Cs₂SrSnO₃ [P2₁/m, monoclinic] by r²SCAN → energy of formation -1.95 eV/atom
chalcopyrite BeSnAs2 [I-42d], (114) surface by r²SCAN (remark: may be polar) → surface energy 0.92 J/m2
Ca₆CBi₂ [P-3m1, trigonal] by r²SCAN → bulk modulus 31 GPa
PtGeSe [Pca21], (010) surface by r2SCAN+rVV10 → ionization energy 5.64 eV
Ag2CdSiTeS3 [Cm] by r²SCAN → net moment 0.00 μB/atom
K₄BeSb₂ [R-3m, rhombohedral] by HSE → computed least direct gap 1.69 eV, computed band gap with spin-orbit coupling 1.51 eV
Zn₂HfSe₄ [I-4, tetragonal] by DD-r2SCANH with spin-orbit coupling → excess of the least direct gap over the band gap by DD-r2SCANH 0.28 eV
Mg₂Ni₃O₈ [R-3m, rhombohedral], temperature: 300 by Boltzmann equation in PET-MAD, on a structure that the potential relaxed and DFT didn't → share of the lattice thermal conductivity that is tunnelling between modes at 300 K by the Boltzmann equation in a learned potential 1.17 %, share of the heat-carrying phonons' scattering that is by four-phonon collisions at 300 K by the Boltzmann equation in a learned potential 2.5 %, free path beyond which half of the heat is carried at 300 K by the Boltzmann equation in a learned potential 89.9 nm, lattice thermal conductivity along a at 300 K by the Boltzmann equation in a learned potential 38.94 W/(m K), lattice thermal conductivity along b at 300 K by the Boltzmann equation in a learned potential 38.94 W/(m K), lattice thermal conductivity along c at 300 K by the Boltzmann equation in a learned potential 11.62 W/(m K)
Ag3AuIn2Ga2Te8 [P-4] by r2SCAN+rVV10 → lattice thermal conductivity along a at 300 K by the Boltzmann equation in r2SCAN 0.59 W/(m K), lattice thermal conductivity along b at 300 K by the Boltzmann equation in r2SCAN 0.59 W/(m K), lattice thermal conductivity along c at 300 K by the Boltzmann equation in r2SCAN 0.50 W/(m K), free path beyond which half of the heat is carried at 300 K by the Boltzmann equation in r2SCAN 9.0 nm, mean lattice thermal conductivity with one isotope of each element at 300 K by the Boltzmann equation in r2SCAN 0.57 W/(m K), share of the heat-carrying phonons' scattering that is by four-phonon collisions at 300 K by the Boltzmann equation in r2SCAN 27.0 %
lithium yttrium tetrafluoride (LiYF₄) [I4₁/a, tetragonal], temperature: 300, grain: 20 by Boltzmann equation in PET-MAD, on a structure that the potential relaxed and DFT didn't → mean lattice thermal conductivity at 300 K by the Boltzmann equation in a learned potential 5.38 W/(m K), lattice thermal conductivity in its best direction at 300 K by the Boltzmann equation in a learned potential 6.30 W/(m K), lattice thermal conductivity in its worst direction at 300 K by the Boltzmann equation in a learned potential 4.92 W/(m K), ratio of the best direction's lattice thermal conductivity to the worst's at 300 K by the Boltzmann equation in a learned potential 1.28, mean lattice thermal conductivity with one isotope of each element at 300 K by the Boltzmann equation in a learned potential 5.40 W/(m K), mean width of the phonons, as a share of their frequency, at 300 K by the Boltzmann equation in a learned potential 2.10 %; vs measured: thermal conductivity = 6 W/(m K) (single crystal)
indium(II) sulfide (InS) [P2/m, monoclinic] by HSE → computed least direct gap 2.47 eV, computed band gap with spin-orbit coupling 2.22 eV; vs measured: InS (Pnnm): smallest direct gap = 2.44 eV (single crystal, 300 K, optical measurements); InS (orthorhombic, Pnnm): band gap = 2.11 eV (single crystal, 10 K, optical absorption)
Fe₂Pd [Fd-3m, cubic] by G0W0@PBEsol → lifetime of electrons at 2 eV by G0W0 from PBEsol 3.1 fs, inelastic mean free path of electrons at 2 eV by G0W0 from PBEsol 0.9 nm, inelastic mean free path of electrons at 5 eV by G0W0 from PBEsol 1.1 nm, lifetime of holes at 2 eV by G0W0 from PBEsol 3.3 fs, inelastic mean free path of holes at 2 eV by G0W0 from PBEsol 0.6 nm, ratio of majority to minority electrons' paths at 2 eV by G0W0 from PBEsol 10.4
Li₂MnF₄ [Pmmn, orthorhombic] by r2SCAN+U → bulk modulus 45 GPa
Co₄Zn₉ [I-43m, cubic], (1 1 0) surface plane by r²SCAN → work function 4.46 eV
RbSr₁₀SnSb₉ [Cc, monoclinic] by r2SCAN+rVV10 → net moment 0.00 μB/atom
RuSi₂Se₂ [P2₁/c, monoclinic] by HSE → computed least direct gap 1.55 eV
Na2Ga11O17 [R-3m] by r2SCAN, from the optical spectrum → plasma energy of the free electrons 2.35 eV
half-Heusler ScNiSb [F-43m], temperature: 300, bands: hse06, carriers: holes, doping: 19 by phonons at Γ and the response to a field (r2SCAN) → static permittivity, as AMSET was given it 20.7, polar phonon's effective energy 31 meV
Rh₃AgIn₄ [Im-3m, cubic] by r2SCAN+rVV10 → bulk modulus 156 GPa
PtGa₂GeS₄ [P1, triclinic] by r²SCAN → energy of formation -0.67 eV/atom
SmAcBe₂O₅ [C2, monoclinic] by r2SCAN, of the electrons alone, at long wavelengths → birefringence 0.058, refractive index 2.011
BeSi3H6 [P-1] by HSE → computed band gap 3.16 eV
Na₅Mg₃SbN [P4mm, tetragonal] by r²SCAN → largest atomic moment 0.07 μB, magnetisation 0.01 T, size of the spin polarisation at Fermi level 1 %
Zr₂TeO₆ [P2₁/c, monoclinic] by r2SCAN+D4 → lowest optical vibration at Γ 51 cm⁻¹, highest vibration at Γ, with the longitudinal shift 815 cm⁻¹, static permittivity across the layers 22.05
Nb₄As₃N [P6₃/mmc, hexagonal], spin-orbit: if heavy by anisotropic Eliashberg theory in r2SCAN → superconducting temperature by anisotropic Eliashberg theory in r2SCAN, with any correction for spin-orbit coupling 1.5 K
Cs3InV2O8 [P-3m1] by HSE → computed least direct gap 5.10 eV, computed band gap with spin-orbit coupling 5.06 eV
RbBaInMoO6 [F-43m] by r2SCANh → computed band gap 3.48 eV
B₃O₂F₅ [Cc, monoclinic], (0 4 1) surface plane by r²SCAN → surface energy 0.12 J/m2
Hf₂CN [R-3m, rhombohedral], gap: HSE06, wavelength: 220, period: 114, width: 34, height: 171 by Meep, on r2SCAN → wire grid's extinction ratio at 220 nm 35.8 dB, wire grid's transmittance at 220 nm 22 %
TeSe4 [Cc] by r2SCAN+D4 → net moment 0.00 μB/atom
Lu₂NiB₃C₃Bi [R3, rhombohedral] by HSE → computed least direct gap 0.83 eV
Ti3VB6 [Amm2] by r²SCAN → volume 9.0 Å³/atom